DFT results

formula	symmetry	case	theory	remark	result	expt.
tetragonal AlB₄N₅	I4̄m2, No. 119	+2% uniaxial strain along [110]	r2SCANh	-	computed minimum direct band gap 4.929 eV	-
SrBiBO4	C2/m	-	HSE06 hybrid DFT	-	computed minimum direct band gap 4.454 eV	-
hexagonal InSeF	P6₃mc, No. 186	-	HSE06 hybrid DFT	-	computed minimum direct band gap 0.970 eV	-
orthorhombic ZnTiO₃	Cmc2₁, No. 36	+3% uniaxial strain along [010]	DD-RSH-CAM	-	computed minimum direct band gap 5.113 eV	unstrained ZnTiO3 (R-3): band gap 3.06 eV
monoclinic Ag₂S₃Mo₃O₁₆	C2, No. 5	-	DFT-LDA	-	computed minimum direct band gap 1.867 eV	-
RbKCdTe2	I-4m2	-	DD-r2SCANH	-	computed minimum direct band gap 1.673 eV	-
stishovite (SiO2)	P42/mnm	-	HSE06 hybrid DFT	-	computed minimum direct band gap 7.674 eV	optical gap 8.75 eV (single crystal, 290 K, optical absorption threshold)
Ba4SrO5	I4/m	-	MN15	-	computed minimum direct band gap 4.964 eV	-
SiGe3O8	P-4	+2.4% biaxial strain in the (001) plane	DFT (PBEsol)	-	computed minimum direct band gap 4.141 eV	-
tetragonal Cs₂MgI₂Cl₂	I4/mmm, No. 139	-1.5% uniaxial strain along [100]	DFT (PBEsol)	-	computed minimum direct band gap 3.390 eV	-
monoclinic ScInGa₂N₄	P2/m, No. 10	-	MN15-L	-	computed minimum direct band gap 1.558 eV	-
tetragonal NaLiIn₂Se₄	I4̄, No. 82	-	DD-r2SCANH	-	computed minimum direct band gap 3.119 eV	-
2H-ScCuO2	P63/mmc	-1% uniaxial strain along [0001]	DFT (PBEsol)	-	computed minimum direct band gap 2.352 eV	unstrained ScCuO2 (3-layer polytype, R-3m): optical gap 3.88 eV (powder, UV-vis absorption spectra)
orthorhombic Si₂Ge₃C	Imm2, No. 44	at 5 GPa	HSE06 hybrid DFT	doubtful	computed minimum direct band gap 0.716 eV	-
tetragonal Zn₂SnGeP₄	I4̄, No. 82	+1.2% shear strain between [100] and [001]	HSE06 hybrid DFT	-	computed minimum direct band gap 1.969 eV	-
K3TaSeTe3	R3m	+1.6% uniaxial strain along [1-100]	HSE06 hybrid DFT	-	computed minimum direct band gap 2.043 eV; strain-induced change in total energy -0.149 meV atom⁻¹; σ_uniaxial (tensile > 0) -0.064 GPa	-